Computed values

| Crystal | Space group | System | experiment | Theory | Remark | Result |
|---|---|---|---|---|---|---|
| W2NbS4Se2 | Cm | sheet, 2 layers | - | optB88-vdW | doubtful | density of states at the Fermi level 0.442 states/eV per atom |
| fcc cobalt | - | - | Co (cubic close-packed (fcc), nanocrystalline, Fm-3m): ordered moment 1.8 μB (film, 21.6 nm, for Co, 300 K, SQUID magnetometry) | PBE | - | density of states at the Fermi level 1.235 states/eV per atom; mean Fermi velocity 3.732 10⁵ m/s; spin polarisation near the Fermi level -73.57 %; largest spin moment on one atom 1.744 μB |
| TaSe2 | P63/mmc | sheet, 1 layer | - | PBE | - | density of states at the Fermi level 0.897 states/eV per atom |
| NbSSe | #186 | - | - | PBE+D3(BJ) | - | density of states at the Fermi level 0.992 states/eV per atom |
| ZrTi2N3 | #71 | (010)-oriented surface, t_film = 8.8 Å | - | r²SCAN | - | density of states at the Fermi level 0.428 states/eV per atom |
| cobalt monoboride (CoB) | #62 | (001)-oriented surface, t_film = 5.8 Å | - | PBE | - | density of states at the Fermi level 0.857 states/eV per atom |
| L12 FeNi3 | Pm-3m | (111) surface, 6.0 Å film | - | r²SCAN | doubtful | density of states at the Fermi level 0.497 states/eV per atom; spin polarisation near the Fermi level -64.00 % |
| β-Sn-type indium antimonide | - | - | - | r²SCAN | - | density of states at the Fermi level 0.386 states/eV per atom; mean Fermi velocity 12.35 10⁵ m/s |
| 2H-vanadium ditelluride | - | atomically thin sheet, 2-layer-thick film | - | LDA | - | density of states at the Fermi level 0.394 states/eV per atom; spin polarisation near the Fermi level -16.02 %; largest spin moment on one atom 0.815 μB |
| PtNiSi2 | Pmn21 | (010) surface, 10.8 Å film | - | r²SCAN | - | density of states at the Fermi level 0.247 states/eV per atom |
| PtNiGeSi | - | (010) thin film, ~12 Å thick, outermost Pt replaced by Pd | - | PBE | - | density of states at the Fermi level 0.511 states/eV per atom |
| PtCu5 | #12 | (010)-oriented surface, t_film = 11.8 Å | - | PBE | - | density of states at the Fermi level 0.351 states/eV per atom |
| CdIn | Cmmm | - | - | revPBE | - | density of states at the Fermi level 0.426 states/eV per atom |
| Ni2GaAs | #31 | (010)-oriented surface, t_film = 10.9 Å | - | r²SCAN | doubtful | density of states at the Fermi level 0.419 states/eV per atom |
| TiPS3 | R-3 | sheet, 2 layers | - | PBE+D3(BJ) | doubtful | density of states at the Fermi level 0.511 states/eV per atom; spin polarisation near the Fermi level 20.51 %; largest spin moment on one atom 0.485 μB |
| barium monosilicide (BaSi) | #63 | (001)-oriented surface, t_film = 22.5 Å | - | LDA | - | density of states at the Fermi level 0.321 states/eV per atom |
| TiGe | #194 | (0001)-oriented surface, t_film = 10.1 Å | - | PBE | - | density of states at the Fermi level 0.237 states/eV per atom |
| NbSnSeS3 | #6 | atomically thin sheet, 1-layer-thick film | - | LDA | - | density of states at the Fermi level 0.431 states/eV per atom |
| ScNbC2 | #166 | (11-20)-oriented surface, t_film = 6.4 Å | - | rev-vdW-DF2 | - | density of states at the Fermi level 0.165 states/eV per atom |
| FeTi2S2Se2 | #12 | - | - | PBE | - | density of states at the Fermi level 0.525 states/eV per atom |
| 1T-platinum diselenide | #164 | - | - | LDA | - | density of states at the Fermi level 0.298 states/eV per atom; mean Fermi velocity 4.126 10⁵ m/s |
| SnCuO2 | #8 | atomically thin sheet, 1-layer-thick film | - | LDA | - | density of states at the Fermi level 0.278 states/eV per atom |
| ThCr2Si2-type BaNi2As2 | - | (101)-oriented surface, t_film = 11.6 Å | - | PBEsol | doubtful | density of states at the Fermi level 0.686 states/eV per atom |
| RuAg2 | #225 | (111)-oriented surface, t_film = 10.8 Å | - | LDA | - | density of states at the Fermi level 0.796 states/eV per atom; spin polarisation near the Fermi level -51.95 %; largest spin moment on one atom 1.602 μB |